thiourea (CH4N2S) (No. 62) | HSE06+D3 | cell volume per atom 10.9 Å3/atom [experimental value: volume = 11.27 Å³/atom (diffraction)]
rhombohedral Se (No. 148) | HSE06+D3 | cell volume per atom 29.6 Å3/atom [experimental value: volume = 27.51 Å³/atom (diffraction)]
Au4 Cu5 Hf1 (No. 12) | r2SCAN | cell volume per atom 14.8 Å3/atom
rock-salt InTe, -1% axial strain in the [110] direction | r2SCAN | cell volume per atom 30.2 Å3/atom [experimental value: unstrained InTe (Fm-3m): volume = 29.22 Å³/atom (diffraction)]